First-principles data

crystal; symmetry; experiment; functional; volume [A^3/atom]
Li4Sc2BiSbS8; P-1; -; MACE-MPA-0 (machine-learned potential); 19.7
Cu3Au-type Cu3Pt; -; -; PET-OMat-S (machine-learned potential); 12.8
Mn3Sn; P63/mmc; volume 15.77 Å³/atom (diffraction); PBE; 13.9
MnNi4; I4/mmm; -; PET-OMat-S (machine-learned potential); 10.8